Simulation summary

| crystal | symmetry | system | experiment | theory | remark | result |
|---|---|---|---|---|---|---|
| β-bismuth monoiodide | C2/m | Te substituting for I (site 1 of 2), site fraction 1/12 | BiI (C2/m): band gap 0.14 eV (ARPES on cleaved) | PBE+D3(BJ) | - | calculated largest Eg near the Fermi energy 0.400 eV; calculated HOMO-LUMO gap 0.000 eV |
| BaSrNF | R3m | (11-20) surface plane, thickness t = 5.8 Å | - | PBEsol | - | E_vac − E_CBM 1.85 eV |
| SnSSe | P3m1 | sheet, 1 layer | - | revTPSS | doubtful | E_vac − E_VBM 6.09 eV |
| Ta2Nb4AsP5 | Cm | neutral P vacancy (site 2 of 5), 36-atom cell | - | PBEsol | - | calculated HOMO-LUMO gap 0.000 eV |
| ordered InP0.6As0.4 | R3m | - | - | PET-MAD-S 1.6+D3(BJ) (machine-learned potential) | - | arithmetic mean of the Voigt and Reuss shear moduli 27.23 GPa; Young's modulus (Voigt–Reuss–Hill average) 71.44 GPa; elastic stiffness constant C11 105.9 GPa; elastic stiffness constant C12 44.89 GPa; elastic stiffness constant C13 37.98 GPa; elastic stiffness constant C33 115.1 GPa |
| Zr2Au3In3 | P-4m2 | - | - | PBE | - | average volume per atom 20.5 Å³/atom |
| SnO | Pmn21 | sheet, 2 layers | - | r²SCAN+rVV10 | - | cleavage energy Ecl 0.37 J/m2 |
| NbAl | P-6m2 | (11-20) surface plane, thickness t = 10.3 Å | - | rSCAN | doubtful | density of states within about 0.2 eV of the Fermi energy 0.735 states/eV per atom |
| ordered GaP0.2As0.4Sb0.4 | R3m | (11-20) surface plane, thickness t = 8.2 Å | - | PW91 | doubtful: it includes the strain energy of another functional's geometry | surface energy per unit area 0.44 J/m2 |
| ordered Hf0.75Zr0.25Se2 | P-3m1 | Cl substituting for Se (site 3 of 4), site fraction 1/24 | - | PBE+D3(BJ) | - | ΔE_sub -0.47 eV |
| BiSbSTe2 | - | two-dimensional structure | - | HSE06 | - | calculated band gap 1.34 eV |
| TaMnGe4 | C2/m | - | - | LDA | - | average volume per atom 14.3 Å³/atom |
| InGa2Al3N6 | Cm | - | - | PBEsol | - | mass density 5.033 g/cm3; mean nearest-neighbour distance 1.916 Å; cell length a 16.61 Å; b 3.192 Å; c-axis lattice parameter 5.532 Å; conventional unit-cell parameter β 109.4 ° |
| LaAlO3 | Imma | neutral O interstitial, 40-atom cell | - | PBEsol | - | max. displacement of host atoms 0.841 Å |
| naquite (iron monosilicide) | - | (001) surface plane, thickness t = 8.9 Å | - | PBEsol | doubtful: it includes the strain energy of another functional's geometry | surface energy per unit area 2.71 J/m2 |
| BaSrTiO4 | I4mm | (100) surface plane, thickness t = 9.8 Å | - | HSE06 | - | calculated minimum direct band gap 3.486 eV |